Simulation summary

Crystal & Space group & System & Method & Remark & Result & expt. \\
\hline
CaTiS3 & P4mm & - & SevenNet-0 (machine-learned potential) & - & E$_{form}$ -1.47 eV atom⁻¹ & - \\
Al3As2Sb & Cm & +1% biaxial strain in the (001) plane & LDA & - & V/N 24.8 A^3/atom & - \\
Cu$_3$Co$_3$La$_2$ & Pmmm, No. 47 & +1.2% isotropic strain within the (001) plane & PET-OMat-S (machine-learned potential) & - & energy relative to the unstrained structure 1.841 meV per atom; mean in-plane stress σ$_∥$ (positive = tensile) 1.512 GPa & - \\
SnBiBr & P3m1 & - & r2SCAN+D3(BJ) & doubtful & near-Fermi-level density of states (DOS, window half-width ≈ 0.2 eV) 0.274 states/eV per atom & - \\
Pb$_2$Ni & Pnnm, No. 58 & in the NiSb$_2$ lattice & AM05 & - & calculated E$_{gap}$ 0.00 eV & - \\
Ni2AsBi & P-6m2 & +1.5% biaxial strain in the (0001) plane, other dimensions held & GGA-PBEsol & - & calculated E$_{gap}$ 0.00 eV & - \\
cubic HfO2 & Fm-3m & - & rSCAN & - & V/N 10.7 A^3/atom & volume = 11.15 Å³/atom (diffraction) \\
Al$_3$GaIn$_2$N$_6$ & P3m1, No. 156 & - & PBEsol+D3(BJ) & - & average electron effective mass 0.17 m₀ & - \\
Co$_2$VGe & Fm$\bar{3}$m, No. 225 & - & GGA-PBE & - & total magnetic moment per atom 0.75 Bohr magnetons per atom & - \\
Ga$_4$NP$_2$As & R3m, No. 160 & - & GGA-PBEsol & - & E$_{form}$ -0.23 eV atom⁻¹ & - \\
Pb3Ti2SiO9 & P4/mmm & at 5 GPa & GGA-PBEsol & - & a-axis lattice constant 3.850 Å; c-axis length 11.34 Å; ρ 8.793 g/cm³; average distance from each atom to its closest neighbor 2.033 Å; minimum first-shell coordination distance d$_{min}$ of Si 1.722 Å; longest Si–neighbour distance in the first coordination sphere 1.925 Å & - \\
pyrochlore Y2Hf2O7 & Fd-3m & at 16 GPa & SevenNet-0 (machine-learned potential) & - & V/N 12.2 A^3/atom & - \\
AlSb & F$\bar{4}$3m, No. 216 & in the GaSb lattice & LDA (VWN) & - & hole effective mass m$_h$* harmonically averaged over directions 0.152 m₀ & unstrained AlSb (F-43m): hole mass = 0.4 m_e (mean value) \\
H$_{12}$CuSnN$_2$O$_6$ & P$\bar{1}$, No. 2 & -3% isotropic strain within the (100) plane & r2SCAN+D3(BJ) & - & average electron effective mass 3.27 m₀ & - \\
In6NSb5 & P-4m2 & - & PET-OMat-S (machine-learned potential) & - & lowest zone-center optical phonon frequency (negative if imaginary) 24.94 cm⁻¹ & - \\
ordered Mg$_{0.75}$Zn$_{0.25}$O & P3m1, No. 156 & +3% isotropic strain within the (11$\bar{2}$0) plane & GW (G₀W₀@PBEsol) & - & calculated direct gap E$_g$,dir 3.806 eV & - \\
H$_2$ZnO$_2$ & - & nanosheet, biaxially strained in plane by +2% & PBE+D3 & - & energy relative to the unstrained structure 3.895 meV per atom; mean normal membrane stress (tension positive) 1.602 N/m & - \\
rock-salt CdSe & - & - & TPSS & doubtful & near-Fermi-level density of states (DOS, window half-width ≈ 0.2 eV) 0.123 states/eV per atom & - \\
ordered PbS$_{0.5}$Se$_{0.5}$ & R$\bar{3}$m, No. 166 & - & GGA-PBE & - & V/N 28.5 A^3/atom & - \\
TiTaC2 & R-3m & +2% uniaxial strain along [0001] & GGA-PBEsol & - & average lateral strain -0.447 % & - \\
In$_2$Sc$_5$N$_7$ & C2/m, No. 12 & - & AM05 & - & calculated E$_{gap}$ 0.62 eV & - \\
CuO & Fm$\bar{3}$m, No. 225 & - & SevenNet-0 (machine-learned potential) & - & Γ-point frequency of the computational cell's topmost phonon branch 306.3 cm⁻¹ & - \\
Ni$_3$Co$_3$FeMn & R$\bar{3}$m, No. 166 & +1.5% isotropic strain within the (0001) plane & MACE-MPA-0 (machine-learned potential) & - & V/N 11.5 A^3/atom & - \\
Co2Pt3PdSi3 & Amm2 & - & BLYP & - & V/N 14.8 A^3/atom & - \\